First-principles data

orthorhombic TaW₂B [#63] by r2SCAN meta-GGA -> atomic volume 14 A^3/atom
monoclinic Pb₂SiO₄ [#14] by B3LYP -> atomic volume 17 A^3/atom [lab value: Pb2SiO4 (C2): volume = 16.01 Å³/atom (diffraction)]
tetragonal DyMg₇ [#139] by r2SCAN meta-GGA -> atomic volume 24 A^3/atom
tetragonal ThIr₂CdBi₂ [#115] by r²SCAN+rVV10 -> atomic volume 25 A^3/atom
tetragonal La₂NiBi₆ [#115] by r2SCAN meta-GGA -> atomic volume 30 A^3/atom
MgCdSb4 [F222] by r²SCAN+rVV10 -> atomic volume 31 A^3/atom
hexagonal NbSi₂N₄ [#194] by r2SCAN meta-GGA -> atomic volume 11 A^3/atom
tetragonal IrAl₅As₄Te₂ [#131] by r2SCAN meta-GGA -> atomic volume 24 A^3/atom